Calculated properties

Al2PAs (space group P-4m2) by GFN1-xTB (tight binding) => bulk modulus K 69 GPa
RhCuAl2 (space group P2/m) by GGA-PBE => bulk modulus K 141 GPa
AlNi₂Cu₂ (space group No. 166) by EAM (force field) (remark: doubtful: it relaxed to a cell whose proportions differ from the given one's by over 8%) => bulk modulus K 92 GPa
LiAlTe2 (space group R3m) by PBE+D3(BJ) => bulk modulus K 33 GPa
ordered Sn₀.₂Si₀.₃Ge₀.₅ (space group No. 160) by GFN1-xTB (tight binding) => bulk modulus K 68 GPa
RuCo2Si6 (space group P-3m1) by GGA-PBEsol => bulk modulus K 190 GPa
B20 CoSi (space group P213), on the lattice of CoGe by GGA-PBEsol => bulk modulus K 109 GPa; vs lab value: unstrained CoSi (P213): bulk modulus = 207 GPa
Na6CdI8 (space group Fm-3m) by PBE+D3 => bulk modulus K 16 GPa
GdYTe₂ (space group No. 187) by SevenNet-l3i5 (machine-learned potential) => bulk modulus K 59 GPa
Li4Ag2ZnGa (space group R3m) by MACE-MPA-0 (machine-learned potential) => bulk modulus K 43 GPa
CoRu (space group No. 123) by PET-OMat-S (machine-learned potential) => bulk modulus K 229 GPa
ReNiSb (space group No. 216) by MACE-MPA-0 (machine-learned potential) => bulk modulus K 164 GPa
Hf₂Zr₃TiN₆ (space group No. 8) by PET-MAD-S 1.6 (machine-learned potential) => bulk modulus K 216 GPa
Sr₂ZrSnO₆ (space group No. 123) by GGA-PBE => bulk modulus K 148 GPa
SrCaTiSnO₆ (space group No. 99) by rigid-ion Morse (force field) => bulk modulus K 163 GPa
4H-Ge (space group P63/mmc) by r2SCAN+rVV10 => bulk modulus K 71 GPa; vs lab value: Ge (4-coordinated, Fd-3m): bulk modulus = 75 GPa
rock-salt LiF by GGA-PBEsol => bulk modulus K 75 GPa; vs lab value: bulk modulus = 67.1 GPa (rocksalt, 293 K)
MgZrTa₂O₈ (space group No. 8) by SevenNet-0+D3(BJ) (machine-learned potential) => bulk modulus K 97 GPa
Al2PN (space group P-4m2) by r²SCAN => bulk modulus K 130 GPa
BaAlGa (space group No. 187) by GGA-PBEsol => bulk modulus K 40 GPa
Mo4S2Se3Te3 (space group P3m1) by rVV10 => bulk modulus K 47 GPa
ordered Ga₃.₅Al₀.₅N₃Sb (space group No. 6) by MACE-MPA-0 (machine-learned potential) => bulk modulus K 69 GPa
Cd3Hg3S4Se2 (space group P3m1) by Stillinger-Weber (force field) => bulk modulus K 60 GPa
In3GaSb4 (space group P-43m) by GGA-PBE => bulk modulus K 39 GPa
Cu₂RhPt (space group No. 156) by MACE-MPA-0 (machine-learned potential) => bulk modulus K 179 GPa
diamond cubic Sn by GGA-PBEsol => bulk modulus K 43 GPa; vs lab value: bulk modulus = 42.5 GPa (semiconducting form)
Ag₈O₃S (space group No. 111) by MACE-MPA-0 (machine-learned potential) (remark: doubtful: it relaxed to a cell whose proportions differ from the given one's by over 8%) => bulk modulus K 57 GPa
In₄PbTe₃ (space group No. 140) by PET-OMAD-S (machine-learned potential) => bulk modulus K 33 GPa
HfNbCrN₃ (space group No. 156) by SevenNet-l3i5 (machine-learned potential) => bulk modulus K 197 GPa
TaWMoP₃ (space group No. 38) by PET-OMat-S (machine-learned potential) => bulk modulus K 209 GPa
SnPb3Te4 (space group Pm-3m) by MACE-MPA-0 (machine-learned potential) => bulk modulus K 38 GPa
ordered W₀.₅Mo₀.₅STe (space group No. 187) by PBE+D3(BJ) => bulk modulus K 58 GPa